Crystal & Symmetry & System & Theory & Result & expt. \\
\hline
Lu$_{5}$Ag$_{2}$Sb & I4/mcm, #140 & - & r2SCAN+rVV10 & net magnetization 0.00 μB per atom & - \\
KYPt$_{2}$ & P4/mmm, #123 & - & DFT (r2SCAN) & net magnetization 0.00 μB per atom & - \\
Cu2O & Fd-3m & - & hybrid DFT (HSE06) & calculated energy gap 2.65 eV & Cu2O (cubic, Pn-3m): band gap = 2.17 eV (298 K) \\
KZr$_{2}$N$_{3}$ & I4/mmm, #139 & neutral $\mathrm{V_{N}}$, N-rich conditions & DFT (r2SCAN) & defect formation enthalpy ΔH$_{f}$ 3.77 eV & - \\
MgZn2N2 & P-3m1 & - & DFT (r2SCAN) & calculated energy gap 0.69 eV & - \\
K$_{4}$Sc$_{14}$S$_{21}$ & C2/m, #12 & - & DFT (PBEsol) & crystallographic density D$_{x}$ 2.83 g/cm³; energy above the convex hull of competing phases 24 meV per atom; density of states at the Fermi energy 0.27 per eV per atom & - \\
IrAsSe & Pca2$_{1}$, #29 & - & r2SCAN+rVV10 & mean atomic volume 17.6 Å3/atom & - \\
Rb$_{2}$GdScO$_{4}$ & P2/c, #13 & - & PBEsol, at the excited state's structure & Ce³⁺ 5d-to-CB energy separation ΔE 0.05 eV & - \\
1T-platinum ditelluride & - & - & r2SCAN+rVV10 & mean atomic volume 25.0 Å3/atom & volume = 24.43 Å³/atom (diffraction) \\
V$_{14}$Mo$_{14}$O$_{76}$Se & R3, #146 & - & hybrid DFT (HSE06) & calculated energy gap 1.48 eV & - \\
Ba$_{2}$InSb$_{2}$F & P2$_{1}$2$_{1}$2$_{1}$, #19 & - & r2SCAN+rVV10 & K$_{0}$ 38 GPa & - \\
Ti$_{6}$RhGa & P4/mmm, #123 & - & DFT (r2SCAN) & modulus of rigidity (G) 52 GPa; Young's modulus 137 GPa & - \\
Al$_{2}$SnO$_{4}$ & Cm, #8 & - & DFT (r2SCAN) & calculated energy gap 3.35 eV & - \\
Be$_{2}$Sn$_{3}$Se$_{3}$S$_{3}$Cl$_{4}$ & P$\bar{1}$, #2 & - & hybrid DFT (HSE06) & calculated min. direct gap 1.80 eV & - \\
ZrSe & I4$_{1}$md, #109 & - & DFT (r2SCAN) & net magnetization 0.00 μB per atom & - \\
Pb$_{3}$TiO$_{6}$ & Cmc2$_{1}$, #36 & - & r2SCAN+rVV10 & net magnetization 0.00 μB per atom & - \\
HfTi$_{2}$N$_{3}$ & C2/m, #12 & - & DFT (r2SCAN) & modulus of rigidity (G) 179 GPa; Young's modulus 443 GPa & - \\
Ba$_{2}$La$_{2}$As$_{3}$ (0001) & R$\bar{3}$m, #166 & - & r2SCAN+rVV10 & surface energy σ 0.28 J/m2 & - \\
FeNi$_{2}$Zn & Fm$\bar{3}$m, #225 & - & DFT (r2SCAN) & mean atomic volume 11.5 Å3/atom & - \\
Lu$_{2}$Sc$_{3}$O$_{7}$ & C2/m, #12 & - & DFT (r2SCAN) & crystallographic density D$_{x}$ 7.17 g/cm³; energy above the convex hull of competing phases 31 meV per atom; cohesive energy per atom 7.11 eV atom⁻¹; density of states at the Fermi energy 0.10 per eV per atom & - \\
HfNb$_{3}$O$_{6}$ (10$\bar{1}$1) & R$\bar{3}$, #148 & - & DFT (r2SCAN) & surface energy σ 1.04 J/m2 & - \\
Sr$_{2}$HfTaO$_{6}$ (100) & P2$_{1}$/c, #14 & - & DFT (r2SCAN) & surface energy σ 1.31 J/m2 & - \\
BeAl$_{4}$B$_{2}$O$_{10}$ & Pc, #7 & spin-restricted & DFT (r2SCAN) & mean atomic volume 7.8 Å3/atom & - \\
SrTi$_{3}$SiN$_{2}$ (001) & P4/nmm, #129 & - & DFT (r2SCAN) & surface energy σ 0.33 J/m2 & - \\